First-principles data

With HSE06, we obtain for Li3SbO4 [P2/c] a theoretical bandgap of 5.3 eV.
Calculations on BaSbO3 [Fm-3m] with r2SCANh yield a cell volume per atom of 15 Å³/atom.
With r2SCAN+rVV10, we obtain for Ag17Te2 [P-1] a cell volume per atom of 19 Å³/atom.
Calculations on K2TiBr6 [Fm-3m] with PBE yield a calculated density of 3.35 g/cm^3, a formation energy with respect to competing phases of 10 meV/atom and a cohesive energy per atom of 3.16 eV atom⁻¹.
Calculations on LiMnF3 [Fddd] with r2SCAN yield a calculated density of 3.24 g/cm^3, a formation energy with respect to competing phases of 53 meV/atom and a cohesive energy per atom of 4.44 eV atom⁻¹.
Calculations on YGaTe2 [R-3m] with HSE06 yield a theoretical minimum direct band gap of 1.35 eV.
With r2SCAN+rVV10, we obtain for BeP2O4F4 [I4_122] (remark: without LO-TO splitting) a top zone-centre optical mode of 1374 cm^-1.
With PBEsol, we obtain for Eu2TiO5 [P21/m] a ΔE(f → empty bands) in the Hubbard-I limit of 8.0 eV.
With r2SCAN+rVV10, we obtain for AlSiTe3 [P-31m] a calculated density of 4.99 g/cm^3, a formation energy with respect to competing phases of -26 meV/atom and a cohesive energy per atom of 3.54 eV atom⁻¹.
Calculations on BC4N [P3m1] with HSE06 yield a net magnetization of 0.0 Bohr magnetons per atom.
Calculations on V5SiB2 [I4/mcm] with r2SCAN yield a cell volume per atom of 11 Å³/atom. Measurements on V5SiB2 (I4/mcm) find a volume of 11.38 Å³/atom (diffraction).
With r2SCAN, we obtain for TiS3 [P21/m] a r2SCAN-calculated ε_inf of 9.71.
Calculations on RbNiFeF6 [P-6m2] with r2SCAN yield a net magnetization of 0.0 Bohr magnetons per atom.
With r2SCAN+U, we obtain for triclinic FeVO4 a maximum local magnetic moment of 3.99 Bohr magnetons, a magnetization of 0.00 T and an E(lowest non-FM order) − E(FM) of -10 meV per magnetic atom. Experiment gives it an ordered moment of 4.51 μB (for Fe, the largest of three sites, along the ellipse's major axis, at 2 K, by neutron diffraction).
With r2SCAN, we obtain for Cd2P3I [C2/c] a cell volume per atom of 24 Å³/atom. In the lab, Cd2P3I (Cc) shows a volume of 23.74 Å³/atom (diffraction).
With r2SCAN+rVV10, we obtain for CaAgI3 [R-3m] a net magnetization of 0.0 Bohr magnetons per atom.
With r2SCAN, we obtain for Ca3TlGe [Cmcm] a net magnetization of 0.0 Bohr magnetons per atom.
With r2SCAN+U, we obtain for FeF3 [C2221] a formation energy per atom of -2.5 eV atom⁻¹. Experimentally, FeF3 (trigonal, R-3c) has a formation enthalpy of -1042 kJ/mol.
With r2SCAN, we obtain for Li2BeGeO4 [Pmn2_1] a cell volume per atom of 9 Å³/atom.
Calculations on TiSiO4 [F-43m] with r2SCAN yield a shear modulus of elasticity of 28 GPa and an E of 77 GPa.
With r2SCAN+rVV10, we obtain for TlScAlF7 [Pm] (no spin) a formation energy per atom of -3.7 eV atom⁻¹.
With HSE06, we obtain for HfTiO4 [C2/m] a theoretical minimum direct band gap of 4.60 eV.
With r2SCAN+rVV10, we obtain for MoCl3 [R-3] a formation energy per atom of -1.3 eV atom⁻¹. In experiments on MoCl3 (phase not stated), the formation enthalpy is -403.3 kJ/mol.
Calculations on LiTaNi4 [F-43m] (no spin) with r2SCAN yield a formation energy per atom of -0.2 eV atom⁻¹.
Calculations on Li3Nd2LuSe2S4 [P-3m1] with HSE06 (remark: 4f levels left out) yield a theoretical bandgap of 2.2 eV.
With r2SCAN, we obtain for CaLuPt2P2 [P63/mmc] a formation energy per atom of -1.4 eV atom⁻¹.
With HSE06, we obtain for Ca2Y2BeN4 [I4/mmm] a theoretical minimum direct band gap of 1.59 eV.
Calculations on CdGa4As4S [R3m] with HSE06 yield a theoretical bandgap of 1.2 eV.
With r2SCAN, we obtain for Mn3Zn2 [Cmcm] a calculated density of 6.84 g/cm^3, a formation energy with respect to competing phases of 19 meV/atom, a cohesive energy per atom of 2.61 eV atom⁻¹ and a DOS(EF) of 0.57 per eV per atom.
With r2SCAN, we obtain for Ba7Ga2Bi6 [R3] a cell volume per atom of 40 Å³/atom.
With r2SCAN+U, we obtain for Sr2Fe4Cr2O11 [C2] a formation energy per atom of -2.2 eV atom⁻¹.
With r2SCAN+rVV10, we obtain for MnVO4 [P-1] a net magnetization of 0.0 Bohr magnetons per atom.